Simulation summary

Cs₂CrF₂I₄ in I4/mmm by HSE06 hybrid DFT → largest local magnetic moment (spin contribution) 2.996 μ_B
MgZnPbMnO₆ in R3 by DFT (PBEsol) → largest local magnetic moment (spin contribution) 2.671 μ_B
L12 MnPt₃ in Pm3̄m, spins parallel by r²SCAN+SOC → largest local magnetic moment (spin contribution) 3.979 μ_B, magnitude of the largest atomic orbital magnetic moment 0.019 μ_B; vs observed: MnPt3 (Pm-3m): ordered moment 3.6 μB (for Mn, 77 K, neutron diffraction with magnetization)
Pb₂FeTaO₆ (lead iron tantalate) in Pmm2, +2% uniaxial strain along [001] by LDA+U (remark: not the ground state) → largest local magnetic moment (spin contribution) 4.156 μ_B; vs observed: unstrained Pb2FeTaO6 (alloy, R3m): ordered moment 3.08 μB (for Fe, 10 K, neutron powder diffraction)
CrNi₃Al₂ in Cmmm, spins parallel by OFR2 → largest local magnetic moment (spin contribution) 2.710 μ_B
CdMoF₆ in R3̄, +1.6% biaxial strain in the (0001) plane, other dimensions held by WC → largest local magnetic moment (spin contribution) 1.544 μ_B, energy relative to the unstrained structure 1.034 meV/atom, average of the two in-plane principal stresses (tension taken as positive) 0.660 GPa
BaCaRuGaO₆ in F4̄3m by rVV10 (remark: not the ground state) → largest local magnetic moment (spin contribution) 1.900 μ_B
spinel nickel germanate, +3% uniaxial strain along [110] by r2SCAN meta-GGA → largest local magnetic moment (spin contribution) 1.662 μ_B, energy relative to the unstrained structure 6.146 meV/atom, uniaxial stress (tension positive) 6.851 GPa; vs observed: unstrained Ni2GeO4 (cubic, Fd-3m): ordered moment 2.2 μB (for Ni, 4.2 K)
Sr4CrFeO6 in C2/m, +1.6% uniaxial strain along [001] by DFT (PBEsol) → largest local magnetic moment (spin contribution) 2.205 μ_B
CuCr4AlSe8 in F-43m, -1% uniaxial strain along [110] by DFT (PBEsol) → largest local magnetic moment (spin contribution) 2.752 μ_B, energy relative to the unstrained structure 0.617 meV/atom, uniaxial stress (tension positive) -0.923 GPa
cubic perovskite TlNiF₃, +2% biaxial strain in the (110) plane by MS1 → largest local magnetic moment (spin contribution) 1.745 μ_B
NiTe₂O₆F₂ in P3̄, on the lattice of PtTe2O6F2 by N12 → largest local magnetic moment (spin contribution) 1.467 μ_B
Ti₄IrCo in P4/mmm, +3.6% shear strain between [100] and [001] by r2SCAN meta-GGA (remark: doubtful) → largest local magnetic moment (spin contribution) 1.098 μ_B
MnAlSbS in R3m by r2SCAN meta-GGA (remark: not the ground state) → largest local magnetic moment (spin contribution) 4.449 μ_B
UNiGa₅ in P4/mmm by DFT (PBEsol) (remark: not the ground state; doubtful) → largest local magnetic moment (spin contribution) 0.751 μ_B
CaMnSb₂ in P4/nmm, -1.5% biaxial strain in the (001) plane by r2SCAN meta-GGA → largest local magnetic moment (spin contribution) 4.054 μ_B, energy relative to the unstrained structure 4.459 meV/atom, average of the two in-plane principal stresses (tension taken as positive) -1.868 GPa